Simulation summary

Fe₅Al₂C₃ [R3̄m, no. 166] / PBEsol+DMFT / largest long-lived d-shell local moment in the paramagnetic state 1.020 μB / largest instantaneous d-shell magnetic moment 1.924 μB / quasiparticle mass enhancement 2.104
SrAu2GeO4 [I222], -1% uniaxial strain along [010] / DFT (r2SCAN) / strain energy 0.614 meV/atom / tension-positive uniaxial stress -1.073 GPa
tetragonal CsAuBr₃ perovskite [I4/mmm, no. 139], -0.8% isotropic strain within the (001) plane / DFT (r2SCAN) / mh* (harmonic average over directions) 0.175 m₀ / strain energy 0.719 meV/atom / mean in-plane stress σ∥ (positive = tensile) -0.360 GPa
Cs₂ZnSi [Cmcm, no. 63], -1% isotropic strain within the (001) plane / hybrid DFT (HSE06) / calculated bandgap 1.0 eV
Ni₅GaAs [P4/mmm, no. 123] / DFT-PBEsol / average volume per atom 12 Å3/atom
α′-CoFe / DFT (r2SCAN) / magnetic moment per atom 2.4 μB/atom; vs lab value: net moment 2.42 μB/atom (at room temperature, by vibrating sample magnetometry, on an annealed powder)
Mo₂Pt₂Se₅Te₃ [P3m1, no. 156] / r²SCAN+rVV10 / average volume per atom 23 Å3/atom
Ba2WCuO6 [I4/mmm], -1% biaxial strain in the (001) plane / DFT (r2SCAN) / average volume per atom 13 Å3/atom; vs lab value: unstrained Ba2WCuO6 (I4/m): volume 13.37 Å³/atom (diffraction)
barium tetragermanate (BaGe₄O₉) [P321, no. 150], +1.6% isotropic strain within the (112̄0) plane / DFT-PBEsol / average volume per atom 13 Å3/atom; vs lab value: unstrained BaGe4O9 (P3): volume 13.17 Å³/atom (diffraction)
La3YAu4Ge4 [C2/m] / DFT-PBEsol / average volume per atom 23 Å3/atom
ScIrFeB2 [I-4m2] / DFT-PBEsol / bulk modulus B0 219 GPa
NiAgCu₆ [P2/m, no. 10], pressurized to 2.5 GPa / DFT (LDA) / average DOS within approximately ±0.2 eV of the Fermi level 0.355 states/eV per atom